Computed values

## ZrSnS₂Se₂ (space group P3m1, #156)
r2SCAN+D3(BJ) results
unit cell dimension a: 3.735 Å
c-axis lattice parameter: 12.08 Å

## ferroelectric lithium metatantalate(112̄0) (space group R3c, #161), 10.3 Å film
HSE06@PBE results
calculated band-gap energy: 5.31 eV
experiment: bulk LiTaO3 (R3c): band gap 4.5 eV (UV absorption edge)

## HfPtSi (space group Pnma, #62)
PBEsol results
formation energy: -1.17 eV atom⁻¹

## MgZnH₄Se₂O₁₀ (space group P1̄, #2)
r²SCAN results
remark: doubtful: it includes the strain energy of another functional's geometry
ΔE_mix vs. C2/c MgH₂SeO₅ and C2/c ZnH₂SeO₅: -0.317 meV atom⁻¹

## WIrO6 (space group P4/mmm), neutral W vacancy, 32-atom cell
PBEsol results
electronic density of states near the Fermi level (within about 0.4 eV): 0.469 states/eV per atom

## Al₇P₃Sb₃As (space group P1, #1)
vdW-DF-cx results
remark: doubtful
average electron effective mass: 0.33 m₀

## gallium mononitride (GaN), (10-10) film, about 11 Å thick, with In for the outermost Ga
vdW-DF-cx results
ionization energy: 4.72 eV

## CsAuBr3 perovskite (space group I4/mmm), neutral Au vacancy (2-fold site), 30-atom cell, from the pure elements
LDA results
energy of formation: 0.18 eV

## pyrite-type palladium diselenide, neutral Se vacancy, 24-atom cell
PBE results
average outward displacement of the defect's nearest neighbors: 0.014 Å
max. displacement of host atoms: 0.155 Å

## L12 PtCu₃(111), 6.5 Å film
PBEsol results
remark: doubtful
electronic density of states near the Fermi level (within about 0.2 eV): 0.356 states/eV per atom

## In4Se3S (space group Cm), sheet, 2 layers
r2SCAN+D3(BJ) results
average electron effective mass: 0.19 m₀

## Ta₃Ge₄Si₂ (space group C2, #5)
PET-OMat-S (machine-learned potential) results
remark: without LO-TO splitting
highest phonon wavenumber at q = 0 (without LO–TO splitting): 348 1/cm

## calcite-type AlBO3 (space group R-3c), Sn substituting for Al, 1 in 8
r2SCAN+rVV10 results
total spin moment per cell: 1 μB
largest on-site spin moment: 0.214 μB

## InGaAl₂O₆ (space group P3̄m1, #164), substitutional Sn impurity at the Al site, 1 in 8
PBEsol results
calculated largest eigenvalue gap in the neighborhood of the Fermi level: 1.909 eV
calculated electronic gap between occupied and empty levels: 0.000 eV

## Li₂VMoO₄(010) (space group C2/m, #12), 4.1 Å film
LDA results
remark: doubtful: it includes the strain energy of another functional's geometry
surface formation energy: 2.03 J/m2

## Ge4S2SeTe (space group Pm)
PBE results
average electron effective mass: 0.32 m₀

## silver subfluoride (Ag₂F), (112̄0) slab, 4.6 Å film
PBE results
surface formation energy: 0.63 J/m2

## W₃MoSe₈ (space group Pm, #6)
PBE+D3(BJ) results
remark: doubtful
interaxial angle β in the conventional cell: 90.12 degrees

## BiPTa₂O₄S₄ (space group Cm, #8)
PBE+D3(BJ) results
remark: doubtful
average electron effective mass: 1.17 m₀

## BiSbMnFeO₆ (space group R3, #146)
LDA results
remark: doubtful
electronic density of states near the Fermi level (within about 0.4 eV): 0.361 states/eV per atom
spin polarization around the Fermi energy: -82.29 %

## Ge₃Si (space group P3m1, #156), substitutional P impurity at the Si site (site 2 of 2), 25% P
GFN1-xTB (tight binding) results
calculated electronic gap between occupied and empty levels: 0.000 eV

## palladium (Pd) (space group Fm3̄m, #225), (111) slab, 4.5 Å film
WC results
electronic density of states near the Fermi level (within about 0.2 eV): 2.336 states/eV per atom

## WFeCo₂P₂ (space group Pmn2₁, #31)
PBEsol results
electronic density of states near the Fermi level (within about 0.4 eV): 0.770 states/eV per atom
spin polarization around the Fermi energy: -7.84 %
largest on-site spin moment: 1.727 μB

## OsSb2, (100) film, about 9 Å thick, with P for the outermost Sb
r²SCAN results
electronic density of states near the Fermi level (within about 0.2 eV): 0.442 states/eV per atom

## manganese(II) pyrovanadate (Mn₂V₂O₇) (space group C2/m, #12), (110) slab, 15.0 Å film
PBEsol results
largest on-site spin moment: 3.790 μB

## SrCaSn (space group Pnma), (010) surface, 7.7 Å film
PBEsol results
E_vac − EF: 3.38 eV

## Mg4HfN4 (space group P-43m), O substituting for N, 1 in 16
PBEsol results
unit cell dimension a: 4.894 Å
⟨d⟩ from the doped site to its 5 NNs: 2.157 Å
atomic volume change ΔΩ/Ω0: 0.576 %

## HfCoNiSi₂(100) (space group I4̄m2, #119), 7.4 Å film
PBEsol results
surface formation energy: 2.60 J/m2

## HfVSi₄(010) (space group Amm2, #38), 7.1 Å film
PBE results
surface formation energy: 1.61 J/m2

## Zn₁₆Ga₂Se₃S₆Te₉ (space group P1, #1), close pair
PBEsol results
minimum Ga–Ga separation: 3.561 Å

## In3As2Sb (space group P3m1), (11-20) surface, 8.8 Å film
SevenNet-l3i5+D3(BJ) (machine-learned potential) results
surface formation energy: 0.52 J/m2

## CoNi₂Cu (space group Pmm2, #25)
PBEsol results
wavenumber of the lowest-lying optical phonon at the Brillouin zone centre (negative if imaginary): 138.0 1/cm